Task: estimate the MACE-MPA-0 (machine-learned potential) result for EuCo2Al9 [P6/mmm] (+4.5% uniaxial strain along [1-100]).
Answer: V/N 17.7 Å^3/atom
Experimentally, unstrained EuCo2Al9 (P6/mmm) has a volume of 17.40 Å³/atom (293 K, diffraction).

Task: estimate the MACE-MPA-0 (machine-learned potential) result for Ga$_3$AlP$_3$As [Cm].
Answer: V/N 21.5 Å^3/atom

Q: What does PBE+U give for Li2FeOF3 [P41]?
A: The V/N is 10.8 Å^3/atom.

Task: estimate the PBE result for NiFe [R$\bar{3}$m] (-0.8% (0001) biaxial strain) (remark: doubtful).
Answer: ΔE vs. the undeformed cell 1.733 meV atom⁻¹

Task: estimate the HSE06@PBE result for SnGe$_4$SiN$_8$ [C2/m].
Answer: calculated smallest direct gap 2.389 eV

Task: estimate the PBEsol result for TiVSi$_4$ [F222].
Answer: DOS near E$_F$ (about ±0.2 eV) 0.336 states/eV per atom

Q: What does PBE give for NaAlH4 [I41/a] (-3% biaxial strain in the (001) plane)?
A: The static dielectric constant κ is 9.7.

Q: What does HSE06@PBE give for cotunnite-type stannous chloride [Pnma] (+4.5% (100) biaxial strain)?
A: The calculated bandgap energy is 3.88 eV.
As measured, unstrained SnCl2 (Pnma) has a band gap of 3.9 eV.

Q: What does SCAN give for SnBi$_2$S$_2$Te$_2$ [I$\bar{4}$m2] (remark: doubtful: it includes the strain energy of another functional's geometry)?
A: The E$_f$ is -0.08 eV atom⁻¹.

Q: What does PBEsol give for dimanganese antimonide (Mn$_2$Sb) [P4/nmm] ([001], [110] shear strain component = +4.5%) (remark: not the ground state)?
A: The calculated bandgap energy is 0.00 eV.

Task: estimate the PBE result for CoCu [Pm-3m] (on the lattice of CoPd).
Answer: DOS near E$_F$ (about ±0.2 eV) 1.299 states/eV per atom, avg. Fermi velocity v$_F$ 2.541 10⁵ m/s, degree of spin polarisation around E$_F$ -73.90 % and highest spin magnetic moment among all atomic sites 1.756 Bohr magnetons

Q: What does r2SCAN give for a sheet of MgSn2O3 (+1% uniaxial strain along a shortest lattice vector)?
A: The calculated bandgap energy is 2.67 eV.

Task: estimate the rigid-ion Morse (force field) result for rutile GeO2 [P42/mnm] (-3% biaxial strain in the (001) plane, other dimensions held).
Answer: ΔE vs. the undeformed cell 36.87 meV atom⁻¹ and mean biaxial stress (tension positive) -22.76 GPa

Q: What does r2SCAN give for Ba$_2$PbMoO$_6$ [P4/mmm]?
A: The DOS near E$_F$ (about ±0.2 eV) is 0.270 states/eV per atom, the degree of spin polarisation around E$_F$ is 69.27 % and the highest spin magnetic moment among all atomic sites is 0.481 Bohr magnetons.

Q: What does rev-vdW-DF2 give for CrTaTe4 [P2/m] (+2% uniaxial strain along [010])?
A: The a is 6.418 Å, the b-axis length is 3.805 Å, the c is 6.559 Å, the mass per unit volume is 7.706 g cm⁻³, the mean NN distance is 2.730 Å and the d$_{min}$(Ta–first shell) is 2.769 Å.

Task: estimate the PET-OMAD-S (machine-learned potential) result for BaSrHf2O6 [P4/mmm] (+0.5% biaxial strain in the (110) plane).
Answer: V/N 14.1 Å^3/atom